Computed values

Sr2Au4Ga3Ge (C222), Zn substituting for Ga (4-fold site), 1 in 9; MACE-MPA-0 (machine-learned potential); substitution energy 0.1 eV
Y8Sb3Te4 (C2/m), Se substituting for Te (site 3 of 3), 1 in 8; DFT-PBEsol; substitution energy -0.9 eV
chalcopyrite zinc tin diarsenide, substitutional Zr impurity at the Sn site, substituted fraction x = 1/8; DFT-HSE06; computed maximum bandgap in the neighbourhood of the Fermi energy 1.010 eV; computed HOMO-LUMO gap 1.010 eV; vs experimental value: undoped ZnSnAs2 (I-42d): band gap 0.75 eV
Co-Pt-Zn compound Co₄Pt₅Zn (P4/mmm); DFT-PBEsol; a-axis length 2.690 Å; c 18.19 Å
orthorhombic perovskite strontium zirconium trioxide (Pnma); rigid-ion Morse (force field); V/N 14 Å³ per atom; vs experimental value: volume 13.79 Å³/atom (diffraction)
RbSO4F (P-1), P substituting for S, 25% P; DFT-r2SCAN; a-axis length 5.546 Å; length of lattice vector b 5.579 Å; c 7.541 Å; average nearest-neighbor distance at the 3-coordinate dopant site 1.507 Å; relative change in mean atomic volume 1.172 %
InGaNAs (P3m1), substitutional Pb impurity at the In site, substituted fraction x = 1/9; DFT-PBEsol; substitution energy 1.1 eV
Pt-Ag compound Pt₄Ag (R-3m), neutral Ag-site vacancy, 35 atoms per supercell; DFT-r2SCAN; average outward movement of the atoms coordinating the defect site -0.041 Å; maximum host-atom displacement 0.055 Å
Ba-Cu-Zn compound Ba₂CuZn (P6₃/mmc), (10-11) surface, 11.2 Å thick film; DFT-PBEsol; N(E) within ~0.2 eV of E_F 0.966 states/eV per atom
WSTe, sheet; DFT-r2SCAN; CBM depth below vacuum 3.8 eV
Zr₂PtGe₂ (zirconium platinum germanide) (P4/mbm), (100) surface, 13.1 Å thick film; DFT-HSE06; vacuum work function 3.5 eV
Cs2MgFeC6N6 (Fm-3m), neutral Xe interstitial, 32-atom cell; DFT-PBEsol; maximum host-atom displacement 3.435 Å
Cs₅HF₄(110) surface (I4/m), 20.1 Å thick film; DFT-PBEsol; surface energy σ 0.2 J m⁻²
Nb₃S₄ (niobium sulfide) (P6₃/m); SOGGA11; N(E) within ~0.4 eV of E_F 0.438 states/eV per atom
Rb₂K₂HgP₂ (rubidium potassium mercury phosphide) (R-3m), substitutional S impurity at the P site, substituted fraction x = 1/8; r2SCAN+D3(BJ); substitution energy -0.8 eV
red lead (Pb₃O₄), substitutional Ge impurity at the Pb site (3-fold site), substituted fraction x = 1/12; DFT-r2SCAN; substitution energy 0.2 eV
CdHg₂Zn₂Se₅ (cadmium mercury zinc selenide) (I-4m2); PET-OMat-S (machine-learned potential); elastic stiffness constant C44 26.14 GPa; Voigt-Reuss-Hill Poisson ratio ν_VRH 0.325; longitudinal acoustic velocity (polycrystalline average) 3.394 km/s; transverse elastic wave velocity in the polycrystal 1.727 km/s; Debye characteristic temperature from elastic data 190.6 K
La4Y2O9 (Cm); DFT-PBEsol; computed maximum bandgap in the neighbourhood of the Fermi energy 3.800 eV; computed HOMO-LUMO gap 3.800 eV
Sn₃Se₄ (tin selenide) (R-3m), neutral Se-site vacancy (6-fold site), Se-rich case, periodic cell with 28 atoms; rVV10; defect formation energy 1.1 eV
LuPd₂Si (lutetium palladium silicide) (Pnma), (100) surface, 3.6 Å thick film; DFT-HSE06; vacuum work function 4.0 eV
Hf₂TaS₂Se₄ (P3m1); r2SCAN+rVV10+SOC; N(E) within ~0.4 eV of E_F 0.268 states/eV per atom
NbSeTe (R3m), sheet, 1 layer; HSE06+D3(BJ) (remark: doubtful); vacuum work function 5.5 eV
BaCu₃O₄ (barium copper oxide) (Cmmm), substitutional Se impurity at the Cu site (site 2 of 2), substituted fraction x = 1/12; r2SCAN+rVV10; total magnetization of the cell 3 μB; largest local spin magnetic moment μ_spin 0.593 μB
Al₄HfZr₂C₆ (aluminum hafnium zirconium carbide) (R3m), neutral Hf-site vacancy, 52 atoms per supercell; r2SCAN+SOC; N(E) within ~0.4 eV of E_F 0.262 states/eV per atom